DFT results

When a neutral O interstitial in KSnAs (P63mc) (24-atom cell) is calculated with PBEsol, the calculated largest gap near EF is 0.403 eV and the calculated energy separation between the highest filled and lowest empty states is 0.403 eV. Measurements on undoped KSnAs (P63mc) find an optical gap of 0.65 eV (from a Tauc plot for an indirect gap, at an unstated temperature, by diffuse reflectance).
When monoclinic GeN2OSi (Cm) is calculated with mBJ, the calculated largest gap near EF is 5.166 eV and the calculated energy separation between the highest filled and lowest empty states is 5.166 eV.
When Al_Hg (site 2 of 3) in monoclinic HgS2Zn (Cm) (16.7% Al) is calculated with RPBE, the calculated largest gap near EF is 0.876 eV and the calculated energy separation between the highest filled and lowest empty states is 0.000 eV.
We ran HSE06 on V_Ba^0 in rock-salt BaTe (32-atom cell) and found that its calculated largest gap near EF is 2.154 eV, its calculated energy separation between the highest filled and lowest empty states is 0.000 eV, its cell spin magnetic moment is 2 μB and its largest local magnetic moment (spin contribution) is 0.118 μB.
We ran PBE on V_Hf^0 in monoclinic HfO4Zr (P21) (24-atom cell) and found that its calculated largest gap near EF is 3.264 eV and its calculated energy separation between the highest filled and lowest empty states is 0.000 eV.
When rhombohedral Al4AsPSb2 (R3m) is calculated with PBE, the calculated largest gap near EF is 0.401 eV and the calculated energy separation between the highest filled and lowest empty states is 0.401 eV.
We ran PBE on N_C (site 1 of 2) in monoclinic C2GeSi3 (P21) (1 in 8) and found that its calculated largest gap near EF is 0.227 eV and its calculated energy separation between the highest filled and lowest empty states is 0.000 eV.
When trigonal Al3As2Sb (P3m1) is calculated with HSE06, the calculated largest gap near EF is 1.457 eV and the calculated energy separation between the highest filled and lowest empty states is 1.457 eV.
We ran LDA on trigonal Ga4SSe3 (P3m1) and found that its calculated largest gap near EF is 0.775 eV and its calculated energy separation between the highest filled and lowest empty states is 0.775 eV.
When trigonal Cd2SSe (P3m1) is calculated with r2SCAN+rVV10, the calculated largest gap near EF is 1.096 eV and the calculated energy separation between the highest filled and lowest empty states is 1.096 eV.
When Te_i^0 in trigonal Mo2Se7TeW2 (P3m1) (36-atom cell) is calculated with HSEsol, the calculated largest gap near EF is 0.648 eV and the calculated energy separation between the highest filled and lowest empty states is 0.648 eV.
We ran r2SCAN on Si_Sb (site 2 of 5) in monoclinic Al4InSb5 (Cm) (1 in 15) and found that its calculated largest gap near EF is 1.236 eV and its calculated energy separation between the highest filled and lowest empty states is 0.000 eV.
When Sn_Sc in rhombohedral Al2GaO6Sc (R3) (1 in 4) is calculated with TASK, the calculated largest gap near EF is 3.650 eV and the calculated energy separation between the highest filled and lowest empty states is 0.936 eV.
We ran PBE on orthorhombic Ge4K3Li (Pnma) and found that its calculated largest gap near EF is 1.202 eV and its calculated energy separation between the highest filled and lowest empty states is 1.202 eV.
We ran PBE on monoclinic GeO8Si3 (P2/m) and found that its calculated largest gap near EF is 3.717 eV and its calculated energy separation between the highest filled and lowest empty states is 3.717 eV.
We ran LDA on S_i^0 in tetragonal InPS4 (I-4) (30-atom cell) and found that its calculated largest gap near EF is 1.617 eV and its calculated energy separation between the highest filled and lowest empty states is 1.617 eV. Measurements on undoped InPS4 (I-4) find a band gap of 3.44 eV.
When As substituting for Te (site 4 of 6) in Bi3SbTe6 (R3m) (16.7% As) is calculated with r2SCAN+D4, the calculated largest gap near EF is 0.256 eV and the calculated energy separation between the highest filled and lowest empty states is 0.000 eV.
We ran PBE+D4 on Sb substituting for Se (3-fold site) in a sheet of Bi2Se3 (4.76% Sb) and found that its calculated largest gap near EF is 0.770 eV and its calculated energy separation between the highest filled and lowest empty states is 0.000 eV.
We ran B3LYP on W_S^0 in hexagonal SSeW (P-6m2) (24-atom cell) (remark: doubtful) and found that its calculated largest gap near EF is 1.044 eV. Measurements on SSeW (P3m1) find an optical gap of 1.84 eV (film, 1 layer, photoluminescence band centre).
When V_O^0 (site 4 of 4) in monoclinic GeO4Si (P21) (24-atom cell) is calculated with PBE, the calculated largest gap near EF is 4.495 eV and the calculated energy separation between the highest filled and lowest empty states is 4.495 eV.
When Sr_Ba in tetragonal Ba2HfO6Zr (P4/mmm) (1 in 6) is calculated with mBJ, the calculated largest gap near EF is 4.306 eV and the calculated energy separation between the highest filled and lowest empty states is 4.306 eV.
When I_Se in trigonal MgS2SeZn2 (P3m1) (under +1.5% of biaxial strain in the (0001) plane (on the ordered crystal's own axes), 1 in 4) is calculated with PW91, the calculated largest gap near EF is 1.524 eV and the calculated energy separation between the highest filled and lowest empty states is 0.000 eV.
We ran PBE on Pb_Li (site 2 of 2) in rhombohedral Li2O6TeZr (R3) (12.5% Pb) and found that its calculated largest gap near EF is 1.393 eV and its calculated energy separation between the highest filled and lowest empty states is 0.000 eV. Experimentally, undoped Li2O6TeZr (R3) has a band gap of 4.06 eV.
When W_Ta in orthorhombic O5Ta2 (Pbam) (1 in 8) is calculated with PBEsol+U, the calculated largest gap near EF is 2.648 eV and the calculated energy separation between the highest filled and lowest empty states is 0.000 eV. Measurements on undoped O5Ta2 (phase not stated) find a band gap of 4.0 eV.
When V_Zr^0 in hexagonal Mg2O8Zr3 (P63mc) (26-atom cell) is calculated with HSE06@PBE, the calculated largest gap near EF is 2.641 eV, the calculated energy separation between the highest filled and lowest empty states is 1.333 eV, the cell spin magnetic moment is 4 μB and the largest local magnetic moment (spin contribution) is 0.473 μB.
We ran mBJ on V_Sn^0 in rhombohedral PbSSnTe (R3m) (28-atom cell) and found that its calculated largest gap near EF is 0.738 eV and its calculated energy separation between the highest filled and lowest empty states is 0.000 eV.
When V_Sb^0 in rhombohedral Al2AsSb (R3m) (28-atom cell) is calculated with PBEsol0 (remark: doubtful: the moment doesn't fit the electron count, so bands are partly filled on this k-mesh), the calculated largest gap near EF is 1.192 eV, the calculated energy separation between the highest filled and lowest empty states is 0.000 eV, the cell spin magnetic moment is 0.750 μB and the largest local magnetic moment (spin contribution) is 0.050 μB.
When As_S (site 2 of 2) in monoclinic Pb4S2SeTe (Cm) (25% As) is calculated with PBEsol, the calculated largest gap near EF is 0.289 eV and the calculated energy separation between the highest filled and lowest empty states is 0.000 eV.
We ran r2SCAN+rVV10 on In3Al2N5 (R3m) and found that its calculated largest gap near EF is 0.798 eV and its calculated energy separation between the highest filled and lowest empty states is 0.798 eV. In experiments on Al0.40In0.60N (alloy, P63mc), the optical gap is 2.3 eV (film, 298 K, apparent gap, high residual carrier concentration, optical transmittance).
When Bi_Mg (site 2 of 2) in tetragonal Mg2N4SiSn (I-4) (1 in 8) is calculated with LAK, the calculated largest gap near EF is 0.478 eV and the calculated energy separation between the highest filled and lowest empty states is 0.000 eV.
We ran PBEsol on H_i^0 in hexagonal MoSe4W (P-6m2) (24-atom cell) and found that its calculated largest gap near EF is 0.633 eV and its calculated energy separation between the highest filled and lowest empty states is 0.000 eV. Measurements on Mo0.5W0.5Se2 (monolayer, P63/mmc) find an optical gap of 1.65 eV (monolayer, 12 K, photoluminescence).
When α-quartz GeO2 (P3121) is calculated with PBE0@PBE, the calculated largest gap near EF is 5.826 eV and the calculated energy separation between the highest filled and lowest empty states is 5.826 eV. Experimentally, it has a band gap of 6.6 eV (hexagonal, quartz type).